First-principles data

fct CoPt, at 3 GPa
functional: MEAM (force field)
V/N: 13 Å^3/atom
lab value: CoPt (P4/mmm) at ambient pressure: volume 13.34 Å³/atom (diffraction)